Compound, Symmetry, Case, Functional, Remark, Result, expt.
NdInOSe₂, P4/nmm, P = 3 GPa, DFT-PBEsol, -, DOS near EF (about ±0.2 eV) 1.264 states/eV per atom; degree of spin polarisation around EF 92.15 %; maximum local spin moment 2.800 Bohr magnetons, -
Nb₆PtGa, Pm-3, -, PET-OMat-S (machine-learned potential), -, polycrystalline longitudinal sound velocity 5.026 km s⁻¹; polycrystalline shear wave velocity 2.487 km s⁻¹; Debye temperature from elastic constants 319.7 K, -
Ga3TeSe2, Cm, -, rVV10, -, compression modulus 28 GPa, -
thorium nitride bromide, P4/nmm, "biaxial ε∥ = -1.5%, (001) plane", PET-OMat-S (machine-learned potential), -, minimum optical phonon frequency ω_min at the Γ point (imaginary modes negative) 64.97 cm^-1, -
Ta₂Au, Fmmm, -, PET-OMat-S (machine-learned potential), -, cell volume per atom 18 A^3/atom, -
Nb2Co, I4/mcm, -, DFT-r2SCAN, -, DOS near EF (about ±0.2 eV) 0.865 states/eV per atom, -
HfV₂O₄, I4₁/amd, -, PBEsol+DMFT, -, largest long-lived d-shell local moment in the paramagnetic state 2.823 Bohr magnetons; maximum equal-time d-shell moment 2.927 Bohr magnetons, -
MgZnCdHgSe₄, I-4, -, DFT-PBEsol, -, calculated energy gap 0.7 eV, -
CsRbTe, P4/nmm, "biaxial ε∥ = +1.5%, (001) plane", PBEsol+D3(BJ)-ATM, -, minimum optical phonon frequency ω_min at the Γ point (imaginary modes negative) 40.60 cm^-1; mean electronic dielectric constant ε∞ 3.655; zero-frequency electronic refractive index (directional average) 1.912; linear birefringence (e-ray index minus o-ray index) -0.004, -
Ta₃Nb₃As₃SbP₂, C2, -, DFT-PBEsol, -, "Voigt–Reuss–Hill shear modulus 96.27 GPa; E_Hill 245.6 GPa; highest zone-center phonon frequency of the computed cell 368.7 cm^-1; E_mix (ref. TaNbAsP and TaNbAsSb, both Imm2) 42.41 meV atom⁻¹; Poisson's ratio (Hill) 0.275; polycrystalline longitudinal sound velocity 5.595 km s⁻¹", -
KAsF4, C2, +1.5% biaxial strain in the (001) plane, DFT-HSE06, -, calculated Eg (direct) 6.421 eV, -
Ca₂LaCu, P4mm, -, DFT (LDA), -, DOS near EF (about ±0.2 eV) 1.207 states/eV per atom; mean magnitude of the group velocity on the Fermi surface 2.233 10⁵ m/s, -
Ge₄S₅O₃, P1, -, r²SCAN+rVV10, -, "E_mix (ref. GeO₂ and GeS₂, both P41212) 59.55 meV atom⁻¹", -
Ta₂Al, P6₃/mmc, -, DFT-r2SCAN, without LO-TO splitting, highest Γ-point phonon frequency 362 cm^-1, -
In₂Ga₃As₂Sb₃, R3m, -, PET-OMAD-S (machine-learned potential), -, formation energy -0.1 eV/atom, -
diiron silicide, P-3m1, "biaxial ε∥ = -0.5%, (0001) plane", HISS, -, magnetic moment 1.7 μ_B/atom, -
Mg3Cu2In, P4/mmm, -1.5% biaxial strain in the (001) plane, SCAN, -, DOS near EF (about ±0.2 eV) 0.277 states/eV per atom, -
Mg₂RhAl₃, R-3m, -, PBEsol+DMFT, -, largest long-lived d-shell local moment in the paramagnetic state 0.034 Bohr magnetons; maximum equal-time d-shell moment 1.049 Bohr magnetons; quasiparticle mass enhancement 1/Z 1.021, -
AgLiHgSiTe₄, I-4, -, DFT-HSE06, -, calculated energy gap 1.2 eV, -
iron monosilicide, Pm-3m, P = 6 GPa, DFT-HSE06, -, calculated energy gap 0.0 eV, "FeSi (B20 cubic chiral, P213) at ambient pressure: band gap = 0.06 eV (single crystal, electrical resistivity)"
YIn₃GaN₅, R3m, in the ScIn₃GaN₅ lattice, DD-r²SCANH, -, calculated energy gap 1.6 eV, -
tetragonal lanthanum orthovanadate, I4₁/amd, -, DFT-PBEsol, without LO-TO splitting, highest Γ-point phonon frequency 870 cm^-1, "LaVO4 (monazite, P21/c): highest zone-centre phonon = 881 cm⁻¹ (infrared)"
YNiInSi2, I-4m2, -, MACE-MPA-0 (machine-learned potential), -, cell volume per atom 18 A^3/atom, -
AuInTe₂, P1, "biaxial ε∥ = -0.8%, (001) plane", PET-OMAD-S (machine-learned potential), -, energy relative to the unstrained structure 0.724 meV atom⁻¹; mean in-plane normal stress in the tension-positive convention -0.485 GPa, -
Ga₂Al₂As₃Sb, Cmm2, +2% uniaxial strain parallel to [010], MACE-MPA-0 (machine-learned potential), -, energy relative to the unstrained structure 2.332 meV atom⁻¹; uniaxial tensile stress (negative in compression) 1.496 GPa, -
Al₂B, P-3m1, -, BEEF-vdW, -, DOS near EF (about ±0.2 eV) 0.419 states/eV per atom; mean magnitude of the group velocity on the Fermi surface 8.871 10⁵ m/s, -
Hg₂GeTe₄, I-42m, -, SCAN0, -, calculated Eg (direct) 1.716 eV, "Hg2GeTe4 (I-4): band gap = 0.4 eV (polycrystal, Goldsmid-Sharp estimate from the measured Seebeck maximum)"
Pt₄Cd, R-3m, -, OFR2, -, cell volume per atom 16 A^3/atom, -
wurtzite SiGe, P6₃mc, -, DFT-r2SCAN, -, minimum optical phonon frequency ω_min at the Γ point (imaginary modes negative) 77.41 cm^-1, -
IrPdSi, F-43m, -, DFT-r2SCAN, -, total EPC strength λ 0.172; mean free path le of conduction electrons at room temperature 27.89 nm, -
CsLi2TeBr, I4mm, on the lattice of CsLi2TeCl, r²SCAN0, -, calculated Eg (direct) 4.544 eV, -
MnPd₂Pb, Fm-3m, "biaxial ε∥ = +2.4%, (001) plane", PBEsol+DMFT, -, largest long-lived d-shell local moment in the paramagnetic state 4.031 Bohr magnetons; maximum equal-time d-shell moment 4.102 Bohr magnetons, -